r2SCANh predicts that ordered CuSn0.5Si0.5S2 in #152 (remark: without LO-TO splitting) has a highest zone-center phonon frequency of 536 cm⁻¹.
r2SCAN+U gives Bi3FeMo2O12 in #15 (remark: without LO-TO splitting) a highest zone-center phonon frequency of 899 cm⁻¹.
hybrid DFT (HSE06) predicts that Bi3NbO7 in #2 (remark: without LO-TO splitting) has a highest zone-center phonon frequency of 825 cm⁻¹.
DFT (r2SCAN) gives ordered Cd0.25Zn0.75S in #215 (remark: without LO-TO splitting) a highest zone-center phonon frequency of 324 cm⁻¹.
r2SCAN+U predicts that V2Mo3O14 in P1 (remark: without LO-TO splitting) has a highest zone-center phonon frequency of 1066 cm⁻¹.
r2SCAN+U gives MnV2O6 in #136 (remark: without LO-TO splitting) a highest zone-center phonon frequency of 774 cm⁻¹.
DFT (r2SCAN) predicts that SiC in P6cc (remark: without LO-TO splitting) has a highest zone-center phonon frequency of 1015 cm⁻¹. Measurements on SiC (3C (zinc blende), F-43m) find a highest zone-centre phonon of 797.5 cm⁻¹ (292 K, FTIR reflectance).
r2SCAN0 gives cubic perovskite BaSiO3 in #221 (remark: without LO-TO splitting) a highest zone-center phonon frequency of 564 cm⁻¹.
DFT (r2SCAN) predicts that Mg5Sn3(CN2)2N6 in #166 (remark: without LO-TO splitting) has a highest zone-center phonon frequency of 2304 cm⁻¹.
r2SCANh gives ordered HgZr0.125Ti0.875O3 in #146 (remark: without LO-TO splitting) a highest zone-center phonon frequency of 814 cm⁻¹.
r2SCAN+rVV10 gives V5SbO15 in #85 (remark: without LO-TO splitting) a highest zone-center phonon frequency of 1011 cm⁻¹.
hybrid DFT (HSE06) predicts that PbNb2O6 in #60 (remark: without LO-TO splitting) has a highest zone-center phonon frequency of 889 cm⁻¹.
r2SCANh predicts that PbTiO3 in #186 (remark: without LO-TO splitting) has a highest zone-center phonon frequency of 834 cm⁻¹. Experimentally, PbTiO3 (tetragonal, P4mm) has a highest zone-centre phonon of 794 cm⁻¹ (single crystal, A1(LO3) mode, Raman).
r2SCAN+U predicts that Na14Cu7Ti5Sn2O28 in #10 (remark: without LO-TO splitting) has a highest zone-center phonon frequency of 657 cm⁻¹.
hybrid DFT (HSE06) predicts that KAgTa2N4 in #164 (remark: without LO-TO splitting) has a highest zone-center phonon frequency of 739 cm⁻¹.
DFT (r2SCAN) gives La2Ta3O8S2 in #58 (remark: without LO-TO splitting) a highest zone-center phonon frequency of 932 cm⁻¹.
r2SCAN+U gives AlMoO2(OH)2 in #4 (remark: without LO-TO splitting) a highest zone-center phonon frequency of 2780 cm⁻¹.
r2SCAN+U gives NiTa2O6 in Pbcn (remark: without LO-TO splitting) a highest zone-center phonon frequency of 877 cm⁻¹.
DFT (r2SCAN) gives GaO(OH) in #160 (remark: without LO-TO splitting) a highest zone-center phonon frequency of 2651 cm⁻¹.
r2SCANh predicts that rutile (TiO2) (remark: without LO-TO splitting) has a highest zone-center phonon frequency of 829 cm⁻¹. Experimentally, it has a highest zone-centre phonon of 826 cm⁻¹ (rutile, single crystal, B2g mode).
hybrid DFT (HSE06) predicts that Ba3Tm4O9 in #155 (remark: without LO-TO splitting) has a highest zone-center phonon frequency of 688 cm⁻¹.
r2SCANh predicts that SrZn(CN2)2 in Ccce (remark: without LO-TO splitting) has a highest zone-center phonon frequency of 2129 cm⁻¹.
DFT (r2SCAN) predicts that ZnAl2SnN4 in #121 (remark: without LO-TO splitting) has a highest zone-center phonon frequency of 691 cm⁻¹.
r2SCAN+U predicts that Gd2CuTiO6 in #26 (remark: without LO-TO splitting) has a highest zone-center phonon frequency of 741 cm⁻¹.
DFT (r2SCAN) gives Ba3Ti2O7 in Fmm2 (remark: without LO-TO splitting) a highest zone-center phonon frequency of 616 cm⁻¹.
r2SCANh gives TiSn7O16 in #71 (remark: without LO-TO splitting) a highest zone-center phonon frequency of 789 cm⁻¹.
DFT (r2SCAN) predicts that TiTaVO6 in #102 (remark: without LO-TO splitting) has a highest zone-center phonon frequency of 835 cm⁻¹.
r2SCANh gives SrCu2O4 in #88 (remark: without LO-TO splitting) a highest zone-center phonon frequency of 688 cm⁻¹.
HSEsol predicts that ordered Ga0.75Al0.25P in #31 (remark: without LO-TO splitting) has a highest zone-center phonon frequency of 450 cm⁻¹.
DFT (r2SCAN) gives BaTi2O5 in #63 (remark: without LO-TO splitting) a highest zone-center phonon frequency of 728 cm⁻¹. As measured, BaTi2O5 (C2) has a highest zone-centre phonon of 881.5 cm⁻¹ (confocal Raman).
hybrid DFT (HSE06) gives AgPa3N4S2 in #119 (remark: without LO-TO splitting) a highest zone-center phonon frequency of 707 cm⁻¹.
hybrid DFT (HSE06) predicts that Pb2Bi2Ti4O13 in Imm2 (remark: without LO-TO splitting) has a highest zone-center phonon frequency of 841 cm⁻¹.